Crystal & Space group & Method & V/N [Å³/atom] & observed \\
\hline
L12 PdAu3 & - & r2SCAN & 16.8 & - \\
tetragonal BaC2 & I4/mmm & PET-OMat (a learned potential that was trained on PBE), at its own relaxed structure and not DFT's & 23.4 & - \\
NaLuS2 & R-3m & r2SCAN0 & 21.6 & volume = 21.69 Å³/atom (300 K, diffraction) \\
Ta4AlC3 MAX phase & - & LDA & 12.3 & volume = 12.64 Å³/atom (293 K, diffraction) \\
NaBaP3O9 & P212121 & PBEsol & 14.1 & volume = 14.02 Å³/atom (diffraction) \\
farringtonite Mg3(PO4)2 & P21/c & PBEsol & 12.3 & volume = 12.24 Å³/atom (296 K, diffraction) \\
Td-WTe2 & - & SCAN & 27.0 & - \\
K2CuNbS4 & Fddd & PBEsol & 25.5 & volume = 26.50 Å³/atom (diffraction) \\